Calculated properties

LDA run on (11-20)-oriented Si3Ge2Sn surface (#156), 6.0-Å-thick slab passivated with hydrogen finished: ionization potential = 4.84 eV
PBEsol run on LiNbO3-type ZnGeO3 (R3c), (11-20) surface, 7.5 Å film finished: ionization potential = 6.91 eV
revTPSS run on (11-20)-oriented ordered GaP0.2As0.8 surface (#160), thickness t = 6.0 Å finished: ionization potential = 5.07 eV
PBE+D3(BJ) run on ZrMo2O8 (#164), free-standing 2D crystal, 3-layer-thick film finished: ionization potential = 8.83 eV
PBE0+D3(BJ) run on SrCaTi2O6, film with its surfaces parallel to the (100) planes, roughly 8 Å in thickness, outermost O sites occupied by Se finished: ionization potential = 7.75 eV
PBE run on (010)-oriented In2GaAl2P5 surface (#8), thickness t = 8.0 Å finished: ionization potential = 5.48 eV
HSE06@PBE run on (010)-oriented Cd2ZnS2Se surface (#44), thickness t = 6.1 Å finished: ionization potential = 6.15 eV
PBEsol run on MoW2S3Te3, free-standing 2D crystal (remark: doubtful) finished: ionization potential = 5.75 eV
PBE+D4 run on In6TeSe2S3 (#8), free-standing 2D crystal, 2-layer-thick film (remark: doubtful) finished: ionization potential = 5.98 eV
r2SCAN run on (10-10)-oriented wurtzite MgTe surface, thickness t = 8.0 Å finished: ionization potential = 6.12 eV
r2SCAN+D3(BJ) run on CdS (P63/mmc), (11-20) surface, 11.5 Å film finished: ionization potential = 6.44 eV [experimental value: CdS (P63mc): ionisation energy 7.26 eV (photoemission)]
PBEsol run on In5P2Sb3 (Imm2), (100) surface, 6.6 Å film finished: ionization potential = 4.84 eV
PBE run on PbGeSSe (Pmn21), (100) surface, 8.0 Å film finished: ionization potential = 4.59 eV
LDA run on (11-20)-oriented InAlNSb surface (#160), thickness t = 7.7 Å finished: ionization potential = 4.70 eV
PBE run on (100)-oriented BaFe2P2O8 surface (#2), thickness t = 4.0 Å finished: ionization potential = 4.87 eV
PBE run on (010)-oriented cryolite-type Na3ScCl6 surface, thickness t = 14.4 Å finished: ionization potential = 7.11 eV